Calculated properties

According to PBE+D2, C_{N} (next to 4 Si) in GeSi₅N₈ (space group R3̄m) (C doping level: 12.5%) (remark: doubtful: the moment doesn't fit the electron count, so bands are partly filled on this k-mesh) has a net spin magnetic moment per cell of 0.817 μB and a highest spin magnetic moment among all atomic sites of 0.385 μB.

According to DFT (PBE), a neutral Ni-on-Al antisite (site 2 of 4) in NiCu2Al4 (space group R3m) (28-atom cell) has a maximum atomic displacement in the host lattice of 0.105 angstrom.

At the PBE+D3(BJ) level, Bi substituting for Te (site 1 of 2) in In4Te2SeS (space group P3m1) (under -1% of biaxial strain in the (0001) plane (on the ordered crystal's own axes), 1 in 8) (remark: doubtful: the moment doesn't fit the electron count, so bands are partly filled on this k-mesh) shows a net spin magnetic moment per cell of 0.556 μB and a highest spin magnetic moment among all atomic sites of 0.152 μB.

According to DFT-LDA, a (100) slab of Si₃C₂Ge (space group Imm2) (8.1 Å thick film) (remark: doubtful: it includes the strain energy of another functional's geometry) has a γ_surf of 1.78 J m⁻².

At the PET-OMat-S (machine-learned potential) level, GaAl₄As₅ (gallium aluminum arsenide) (space group Cm) shows a Debye temperature from elastic constants of 368.3 K.

At the DFT (PBEsol) level, a neutral N vacancy (5-fold site) in Ca3BN3 (space group P4/mmm) (28-atom cell) shows a calculated gap between the highest occupied and lowest unoccupied levels of 0.000 eV.

At the PET-OMat-S (machine-learned potential) level, ZrWN2 (space group P-6) shows a C44 of 154.2 GPa, a max. Γ phonon freq. (computed cell) of 651.8 cm^-1, a Poisson's ratio ν_H in the Hill approximation of 0.277, a longitudinal sound velocity v_l (polycrystalline) of 6.652 km s⁻¹, a polycrystalline shear wave velocity of 3.696 km s⁻¹ and a Debye temperature from elastic constants of 535.6 K.

At the PET-OMat-S (machine-learned potential) level, InGa₃AlP₅ (indium gallium aluminum phosphide) (space group R3m) shows a bulk modulus B_0 of 72 GPa.

According to DFT (PBEsol), Fe substituting for Ru (next to 4 Ni, 4 Ru and 4 Zr) in ScZrRu3Ni3 (space group P-4m2) (8.33% Fe) has a density of states within about 0.4 eV of the Fermi energy of 1.047 states/eV per atom, a spin polarisation of the electronic states near the Fermi level of -1.17 %, a net spin magnetic moment per cell of 1.712 μB and a highest spin magnetic moment among all atomic sites of 1.949 μB.

According to DFT (PBE), BaSrZr₂O₆ (barium strontium zirconium oxide) (space group Cmcm) (remark: doubtful) has a hole eff. mass (directional harmonic avg.) of 2.133 m_e.

At the DFT (PBEsol) level, a (110) slab of rutile germanium oxide (space group P4₂/mnm) (9.4 Å thick film) shows an EA of 6.30 eV.

At the DFT (PBE) level, Fe_{Al} (next to 11 Al and 4 Pt) in intermetallic PtCuAl₄ (space group Cmme) (1 in every 24 substituted) shows a density of states within about 0.4 eV of the Fermi energy of 0.427 states/eV per atom, a spin polarisation of the electronic states near the Fermi level of -10.36 %, a net spin magnetic moment per cell of 2.733 μB and a highest spin magnetic moment among all atomic sites of 2.777 μB.

According to DFT (PBE), a (112̄0) slab of MgCdZn₂O₄ (magnesium cadmium zinc oxide) (space group P3m1) (8.4 Å thick film) has an ionization potential of 5.80 eV.

At the DFT-LDA level, a (311) slab of copper (Cu) (8.5 Å thick film) shows a work function of 4.78 eV. In the lab, it shows a work function of 4.42 eV ((311) face).

According to DFT (PBEsol), the (11-20) surface of wurtzite HgTe (space group P63mc) (4.6 Å film) has an average nearest-neighbour interatomic distance of 2.723 angstrom, a distance between the top and bottom atomic planes of the slab of 2.786 angstrom and a shortest interatomic distance d_min of 2.723 angstrom.

According to revPBE, alpha′-CoFe has a density of states within about 0.2 eV of the Fermi energy of 0.611 states/eV per atom, an average band velocity magnitude at E_F of 4.341 10⁵ m/s, a spin polarisation of the electronic states near the Fermi level of -50.23 % and a highest spin magnetic moment among all atomic sites of 2.799 μB. When it is measured, the ordered moment is 2.9 μB (for Fe, ordered alloy, neutron diffraction and magnetometer).

At the rSCAN level, InAl₂P₂As (space group P3m1) shows a calculated maximum bandgap in the neighbourhood of the Fermi energy of 1.699 eV and a calculated gap between the highest occupied and lowest unoccupied levels of 1.699 eV.

According to DFT (PBE), P_{S} in Co₃Sn₂S₂ (cobalt tin sulfide) (space group R3̄m) (1 in every 8 substituted) has a net spin magnetic moment per cell of 3 μB and a highest spin magnetic moment among all atomic sites of 0.295 μB.

According to PBE+D4, rock-salt ZnO (space group Fm-3m) has a cell volume per atom of 10.0 Å³/atom. In the lab, ZnO (P63mc) shows a volume of 11.90 Å³/atom (293 K, diffraction).

According to SevenNet-l3i5+D3(BJ) (machine-learned potential), Zn2CdSn3O6 (space group Cm) has a cell volume per atom of 17.2 Å³/atom.

According to r2SCAN meta-GGA, As_{P} (site 3 of 5) in GaAl₄P₅ (gallium aluminum phosphide) (space group Cm) (1 in every 15 substituted) (remark: doubtful: it includes the strain energy of another functional's geometry) has an energy of substitution of 0.25 eV.

According to DFT (PBE), a (001) slab of intermetallic PtNi₂ (space group Immm) (11.6 Å thick film) has a calculated band gap E_g of 0.00 eV.

At the r2SCAN meta-GGA level, a (010) slab of Pd₂SiGe (space group Pmc2₁) (6.2 Å thick film) shows a γ_surf of 1.62 J m⁻².

At the DFT (PBE) level, La₂YS₃ (lanthanum yttrium sulfide) (space group Immm) shows an E_form of -2.10 eV per atom.

At the r2SCAN meta-GGA level, a (0001) slab of hexagonal trisodium antimonide (4.8 Å thick film) shows an average nearest-neighbour interatomic distance of 3.042 angstrom, a distance between the top and bottom atomic planes of the slab of 3.011 angstrom and a shortest interatomic distance d_min of 3.012 angstrom.

According to rev-vdW-DF2, a two-dimensional (2D) nanosheet of WMoS₂Se₂ (space group Pm) (layer count 1) has a cleavage energy E_cl of 0.38 J m⁻².

According to PW91, the (010) surface of VPtNi (space group Imm2) (7.3 Å film) has a work function of 4.29 eV.

At the DFT (PBE) level, ZrTi₃O₈ (zirconium titanium oxide) (space group P1) (remark: doubtful: the cells may differ in a second way, such as a distortion that only some of them made, so their differences needn't come from the stated change) shows a cell volume per atom of 12.4 Å³/atom.

At the DFT (PBEsol) level, the (010) surface of Pb3Se2Te (space group C2/c) (19.8 Å film) shows a γ_surf of 0.39 J m⁻².

At the DFT (PBEsol) level, a (110) slab of WMoSi₄ (tungsten molybdenum silicide) (space group P4/mmm) (6.8 Å thick film) shows a work function of 4.35 eV.

According to optB86b-vdW, a (110) slab of rock-salt rubidium hydride (8.4 Å thick film) has an EA of 1.42 eV.

According to PBE+D3(BJ), a sheet of InGaSe2 (space group Pm) (2 layers) has a calculated band gap E_g of 1.16 eV.